First-principles data

Calculations on bcc nickel with LDA yield a magnetization M of 0.4 μ_B/atom. In experiments on Ni (bcc, Im-3m), the saturation moment per atom is 0.52 μB (film under 3.5 nm thick on GaAs(001)). With r²SCAN+D4, we obtain for an ultrathin sheet of InSbSe₃ [R3m] (layer count 1) (remark: doubtful) a VBM depth below vacuum of 6.1 eV. With r²SCAN, we obtain for a neutral Ti vacancy in ordered Zr₀.₂Ti₀.₈N [I4/m] (supercell of 30 atoms) an average DOS within approximately ±0.4 eV of the Fermi level of 0.325 states/eV per atom. Calculations on an ultrathin sheet of SbGaSe₂Te [Cm] (layer count 1) with PBE+D3(BJ) yield a cleavage energy of 0.3 J m-2. With PBE, we obtain for V₂CN(110) [P4/mmm] (film thickness 8.3 Å) a surface energy of 1.1 J m-2. Calculations on calcite-type gallium borate with r²SCAN+rVV10 yield a theoretical widest gap in the density of states around EF of 5.104 eV and a theoretical energy gap between occupied and unoccupied states of 5.104 eV. With PBE+D3, we obtain for an ultrathin sheet of γ-indium monoselenide (2-layer) a CBM depth below vacuum of 4.6 eV. Experiment gives InSe (layered, R3m) an electron affinity of 4.45 eV (few layers). Calculations on C49-titanium disilicide with revPBE (remark: doubtful: it includes the strain energy of another functional's geometry) yield a formation energy per atom of -0.5 eV per atom. When TiSi2 (Fddd) is measured, the formation enthalpy is -42.9 kcal/mol (298 K).